crystal  space group  theory  result  expt.
SnGe2STe2  P3m1  r²SCAN  a 4.153 angstrom; c 10.98 angstrom; mass per unit volume 5.580 g/cm3; average nearest-neighbor distance 2.778 angstrom; distance from germanium to the closest atom in its first coordination shell 2.809 angstrom; longest Ge bond length in the first coordination shell 3.287 angstrom  -
post-perovskite CaPtO3  -  r²SCAN  a 3.151 angstrom; lattice constant b 9.911 angstrom; c 7.373 angstrom; mass per unit volume 8.169 g/cm3; average nearest-neighbor distance 2.087 angstrom; mean interatomic distance between platinum and its 6 nearest neighbouring atoms 2.042 angstrom  a = 3.126, b = 9.92, c = 7.351 Å (diffraction, on the paper's own axes)